Simulation summary

We ran r2SCAN on Rh(Ge) in pyrochlore indium germanate (on 1 of 8 sublattice sites) and found that its total spin moment per cell is 1 Bohr magnetons. When N(O) in BaP2O4H4 in Ccce (on 1 of 16 sublattice sites) is calculated with HSE06+D3(BJ), the substitution energy E_sub is 5.38 eV. When the (110) surface of La2H5 in I41/amd (5.8 Å film) is calculated with HSE06 (remark: doubtful: it includes the strain energy of another functional's geometry), the specific surface energy is 0.86 J/m^2. When a sheet of Pt2S3Se in P2/m (2 layers) is calculated with HSE06+D3, the calculated energy gap is 1.46 eV. When Ba3Sr2Ca (100) in Cmmm (film thickness 13.3 Å) is calculated with optB88-vdW, the E_vac − EF is 2.43 eV. When Fe2Co (10-10) in P-3m1 (film thickness 13.7 Å) is calculated with r2SCAN, the net spin moment is 2.47 Bohr magnetons per atom. When Fr4ZrTe4 in Fmm2 is calculated with r2SCAN, the cell volume per atom is 54.3 Å^3/atom. When Zr(V) in VMo4 in R-3m (on 1 of 7 sublattice sites) is calculated with r2SCAN, the unit-cell edge length a is 4.429 Å, the c is 13.55 Å, the average bond length at the dopant site (8 nearest neighbors) is 2.773 Å and the volumetric strain based on volume per atom is 1.458 %. When a film, in (001) orientation, of BiF2Cl (approximately 14 Å thick, indexed in the ordered unit cell, with Br on the outermost F sites) is calculated with PBEsol, the nearest-neighbor distance averaged over all atoms is 2.551 Å, the distance between the outermost atomic planes is 14.95 Å and the distance from a substituted site to the nearest host atom in the film is 2.867 Å. When Mg4Ce2PtCu in Pm is calculated with PBEsol, the cell volume per atom is 21.7 Å^3/atom. When a (001) film of Au4Ag3In2 (about 8 Å thick (on the ordered crystal's own axes), with Sn for the outermost Ag) is calculated with SG4, the mean density of states in a window of roughly ±0.2 eV centred on EF is 0.366 states/eV per atom. When Fe(Hg) in zinc-blende mercury telluride (on 1 of 16 sublattice sites) is calculated with HSE06, the total spin moment per cell is 4 Bohr magnetons and the largest local spin magnetic moment μ_spin is 3.636 Bohr magnetons. We ran WC on neutral Va(O) (4-fold site) in Mg2V2O7 (magnesium pyrovanadate) in C2/m (33-atom host supercell) and found that its total spin moment per cell is 2 Bohr magnetons and its largest local spin magnetic moment μ_spin is 0.536 Bohr magnetons. When a freestanding sheet of LiCrBr4 is calculated with optPBE-vdW, the EA is 5.52 eV. We ran r2SCAN on neutral Cl(i) in K2NaSbCl6 in R3 (30-atom host supercell) and found that its total spin moment per cell is 1 Bohr magnetons and its largest local spin magnetic moment μ_spin is 0.209 Bohr magnetons. We ran HSE06 on Cl substituting for Te in Cu2AlTeSe2 in Cm (1 in 6) (remark: doubtful: it includes the strain energy of another functional's geometry) and found that its substitution energy E_sub is -1.47 eV. We ran r2SCAN+rVV10 on Br(Se) in a sheet of Mo2S2SeTe (on 1 of 6 sublattice sites) (remark: doubtful) and found that its valence band maximum below the vacuum level is 4.03 eV. We ran PBEsol on PtIn4 in P4/nbm and found that its enthalpy of formation is -0.25 eV per atom. We ran HSE06 on a neutral O interstitial in Pt2Pd9Ag in P4/mmm (24-atom cell, from the pure elements) (remark: doubtful: it includes the strain energy of another functional's geometry) and found that its formation energy E_f is 1.38 eV. When a neutral O vacancy in Sr2MoAlO6 in Fm-3m (40-atom cell, from the pure elements) is calculated with r2SCAN, the formation energy E_f is 5.53 eV. We ran SG4 on Hf5TaRu6 (001) in Immm (film thickness 20.3 Å) (remark: doubtful: it includes the strain energy of another functional's geometry) and found that its specific surface energy is 2.40 J/m^2. When MgLu2TiO6 in R-3 is calculated with MACE-MPA-0 (machine-learned potential), the single-crystal elastic constant C44 is 62.68 GPa, the Poisson's ratio νH in the Hill approximation is 0.262, the longitudinal acoustic velocity (polycrystalline average) is 5.510 km/s, the vt (polycrystal) is 3.131 km/s and the Debye temperature (elastic) is 454.9 K. When HfZrTi2S4Se4 in C2/m is calculated with HSE06+D3(BJ) (remark: doubtful: the gap is so narrow that the bands may be inverted), the direction-averaged hole mass mh (harmonic mean) is 0.216 mₑ. When TaO2I in Cmcm is calculated with rev-vdW-DF2, the enthalpy of formation is -2.39 eV per atom. We ran N12-SX on Bi2S2Se (010) in Immm (film thickness 5.5 Å) and found that its calculated energy gap is 2.02 eV. We ran GAM on Hf2Ni4ZnAl (11-20) in P-3m1 (film thickness 10.1 Å) and found that its E_vac − EF is 4.20 eV. We ran PET-OMat-S (machine-learned potential) on BaZn2Bi2 in P-3m1 and found that its enthalpy of formation is -0.32 eV per atom. When a (110) film of Co2GaAl (about 8 Å thick, with Mn for the outermost Al) is calculated with HSEsol, the net spin moment is 0.99 Bohr magnetons per atom. We ran PET-MAD-S 1.6 (machine-learned potential) on Cd2SnS4 in I-42m and found that its cell volume per atom is 26.8 Å^3/atom. We ran HISS on C substituting for N (site 2 of 3) in Ga2Al3N5 in C2/m (1 in 20) and found that its calculated maximum gap around the Fermi energy is 2.795 eV, its total spin moment per cell is 1 Bohr magnetons and its largest local spin magnetic moment μ_spin is 0.418 Bohr magnetons. In experiments on Al0.6Ga0.4N (alloy, wurtzite, P63mc), the band gap is 4.72 eV (film, 295 K, optical transmission). When TaRhNi4 in F-43m is calculated with rMS-RPBEl, the mean density of states in a window of roughly ±0.4 eV centred on EF is 1.044 states/eV per atom. When a film, in (010) orientation, of Ca6Pd5Ag (t_film ≈ 15 Å, surface ∥ parent {110}_cubic, outermost Ca → La) is calculated with MS-PBEl, the E_vac − EF is 2.55 eV.